According to r2SCAN, BaNaBiS3 (P21/m) (on the lattice of BaAgBiS3) has a CBM effective mass of 0.34 m0.
At the PET-MAD-S 1.6 (machine-learned potential) level, CdHg5SSe5 (P3m1) shows a formation energy from the elements of -0.34 eV per atom.
At the r2SCAN level, VW4Ge3 (I4/mcm) (+1.5% biaxial strain in the (001) plane) shows an a-axis lattice constant of 9.973 Å, a length of lattice vector c of 4.835 Å, a calculated density of 13.87 g/cc, a mean NN distance of 2.568 Å, a shortest V nearest-neighbour distance of 2.417 Å and a maximum distance from V to its first-shell neighbors of 2.592 Å.
At the rVV10 level, Rh5Co (P-3m1) (remark: doubtful: the k-mesh, or the interpolation on it, may be too coarse) shows an E_MCA (positive: easy axis, negative: easy plane) of 0.050 meV/atom and a magneto-crystalline anisotropy energy (MAE) per volume (positive values favour an easy axis) of 0.567 MJ/m³.
According to r2SCAN, Zr12AlGaO2 (R-3) (+0.5% biaxial strain in the (0001) plane) has a perpendicular strain ε⊥ along the (0001) normal of -0.354 %.
According to r2SCAN, AgVO3 (C2/m) has a calculated density of 4.806 g/cc, a mean NN distance of 1.844 Å, an a-axis lattice constant of 11.36 Å, a b of 3.621 Å, a length of lattice vector c of 7.492 Å and a β (conventional cell) of 112.0 °. When AgVO3 (orthorhombic) is measured, the density is 5200 kg/m³.
According to HSE06, Sc3Ni2Cu (P-3m1) (-2.4% biaxial strain in the (0001) plane, other dimensions held) has a theoretical bandgap of 0.00 eV.
According to MGGAC, ZrW4Se10 (P-3m1) has a density of electronic states g(E) within roughly 0.4 eV on either side of the Fermi level of 0.432 states/eV per atom.
According to MACE-MPA-0 (machine-learned potential), BaCa2Sn (Cmcm) (-0.8% biaxial strain in the (001) plane) (remark: doubtful: it relaxed to a cell whose proportions differ from the given one's by over 8%) has a volume of 39.6 Å³/atom.
At the rev-vdW-DF2 level, N (P63/mmc) (-1% biaxial strain in the (0001) plane) shows a theoretical Eg^dir of 6.953 eV. In the lab, N2 (Pa-3) shows an optical gap of 8.5 eV (film, 6 K, VUV absorption).
According to DD-RSH-CAM, BaSiS3 (C2/m) has a theoretical bandgap of 4.63 eV.
At the r2SCAN level, TaAg5 (P4/mmm) shows a theoretical bandgap of 0.00 eV.
According to PBEsol, CsMg2Cd2As3 (P-4m2) (remark: doubtful) has an εs of 17.9.
At the r2SCAN level, Y3AsS (P21/m) shows a density of electronic states g(E) within roughly 0.2 eV on either side of the Fermi level of 0.608 states/eV per atom.
At the AM05 level, YSc3In2N6 (Amm2) (-1.2% biaxial strain in the (001) plane) (remark: doubtful) shows a harmonic mean of the directional hole effective masses of 0.695 m0.
According to EAM (force field), TiFe5Co3 (Imm2) has an incompressibility of 174 GPa.